Task: estimate the PBEsol result for Co₈Mo₂NbTi (P3m1, #156).
Answer: ρ 9.448 g cm⁻³, average nearest-neighbour interatomic distance 2.434 angstrom, unit-cell parameter a 4.646 angstrom, unit-cell edge length c 7.561 angstrom and Mo-site bond length averaged over the 16 nearest neighbours 2.750 angstrom

Task: estimate the PBEsol result for TaPbGe2 (P-4m2).
Answer: ρ 7.820 g cm⁻³, average nearest-neighbour interatomic distance 2.577 angstrom, unit-cell parameter a 4.402 angstrom, unit-cell edge length c 5.846 angstrom and Ta-site bond length averaged over the 4 nearest neighbours 2.502 angstrom

Q: What does PBEsol give for Cu₂MnS₄Ti (I-42m, #121) (remark: not the ground state)?
A: The ρ is 4.015 g cm⁻³, the average nearest-neighbour interatomic distance is 2.280 angstrom, the unit-cell parameter a is 5.321 angstrom, the unit-cell edge length c is 10.47 angstrom and the Ti-site bond length averaged over the 4 nearest neighbours is 2.288 angstrom.

Q: What does PBE give for GeS₁₂Si₂Sn₃ (P1, #1)?
A: The ρ is 3.067 g cm⁻³, the average nearest-neighbour interatomic distance is 2.250 angstrom, the unit-cell parameter a is 5.981 angstrom, the b-axis length is 7.142 angstrom, the unit-cell edge length c is 11.03 angstrom and the mean first-shell distance at the S site is 2.282 angstrom.

Task: estimate the PBE result for FeMoPPb (Pm, #6).
Answer: ρ 9.716 g cm⁻³, average nearest-neighbour interatomic distance 2.416 angstrom, unit-cell parameter a 6.370 angstrom, b-axis length 3.204 angstrom, unit-cell edge length c 6.532 angstrom and interaxial angle β in the conventional cell 90.33 deg

Task: estimate the PBEsol result for InGa2PAs2 (I-4m2).
Answer: ρ 5.125 g cm⁻³, average nearest-neighbour interatomic distance 2.451 angstrom, unit-cell parameter a 4.038 angstrom, unit-cell edge length c 17.29 angstrom and As-site bond length averaged over the 4 nearest neighbours 2.523 angstrom

Task: estimate the PBEsol result for rocksalt scandium arsenide.
Answer: ρ 5.009 g cm⁻³, average nearest-neighbour interatomic distance 2.709 angstrom, unit-cell parameter a 5.417 angstrom and As-site bond length averaged over the 6 nearest neighbours 2.709 angstrom
Experimentally, ScAs (Fm-3m) has a = 5.49 Å (rock-salt).

Task: estimate the PBEsol result for rhombohedral caesium germanium iodide.
Answer: ρ 4.868 g cm⁻³, average nearest-neighbour interatomic distance 3.082 angstrom, unit-cell parameter a 8.248 angstrom, unit-cell edge length c 10.18 angstrom and mean first-shell distance at the I site 2.821 angstrom
Experimentally, it has a = 8.358, c = 10.61 Å (293 K, diffraction).

Task: estimate the r2SCAN result for Mo3Ir (Pm-3n) (-0.75% biaxial strain in the (110) plane).
Answer: ρ 13.05 g cm⁻³, average nearest-neighbour interatomic distance 2.550 angstrom, smallest first-neighbour distance of iridium 2.765 angstrom, maximum distance from Ir to its first-shell neighbors 2.792 angstrom and out-of-plane strain ε⊥ for the (110) orientation 0.769 %

Task: estimate the PBE result for γ′-CFe₄ (+1.6% uniaxial deformation along [110]).
Answer: ρ 7.320 g cm⁻³, average nearest-neighbour interatomic distance 2.032 angstrom, smallest first-neighbour distance of iron 1.877 angstrom, maximum distance from Fe to its first-shell neighbors 2.703 angstrom and average transverse strain -0.642 %

Q: What does PBEsol give for FeO₂TaTe₂ (P2/m, #10)?
A: The ρ is 8.332 g cm⁻³, the average nearest-neighbour interatomic distance is 2.238 angstrom, the unit-cell parameter a is 6.011 angstrom, the b-axis length is 3.102 angstrom, the unit-cell edge length c is 11.31 angstrom and the interaxial angle β in the conventional cell is 97.90 deg.

Q: What does rev-vdW-DF2 give for SrBrI (P3m1)?
A: The ρ is 4.014 g cm⁻³, the average nearest-neighbour interatomic distance is 3.136 angstrom, the unit-cell parameter a is 4.645 angstrom, the unit-cell edge length c is 6.519 angstrom and the Sr-site bond length averaged over the 6 nearest neighbours is 3.173 angstrom.

Q: What does r2SCAN give for ordered Ba₀.₅Ca₀.₅Ti₀.₅Zr₀.₅O₃ (F-43m, #216)?
A: The ρ is 5.177 g cm⁻³, the average nearest-neighbour interatomic distance is 2.154 angstrom, the unit-cell parameter a is 8.089 angstrom and the Ba-site bond length averaged over the 12 nearest neighbours is 2.860 angstrom.

Q: What does PBEsol give for ordered Hf₀.₂₅Zr₀.₇₅O₂ (C222, #21)?
A: The ρ is 5.691 g cm⁻³, the average nearest-neighbour interatomic distance is 2.059 angstrom, the unit-cell parameter a is 5.648 angstrom, the b-axis length is 10.61 angstrom, the unit-cell edge length c is 5.648 angstrom and the Zr-site bond length averaged over the 6 nearest neighbours is 2.092 angstrom.

Q: What does PBEsol give for GeZnSn2O6 (R3)?
A: The ρ is 5.288 g cm⁻³, the average nearest-neighbour interatomic distance is 1.984 angstrom, the unit-cell parameter a is 5.369 angstrom, the unit-cell edge length c is 17.79 angstrom and the Ge-site bond length averaged over the 6 nearest neighbours is 2.624 angstrom.

Task: estimate the PBEsol result for Li8S (Immm).
Answer: ρ 0.787 g cm⁻³, average nearest-neighbour interatomic distance 2.489 angstrom, unit-cell parameter a 6.690 angstrom, b-axis length 7.374 angstrom, unit-cell edge length c 7.495 angstrom and mean first-shell distance at the Li site 3.029 angstrom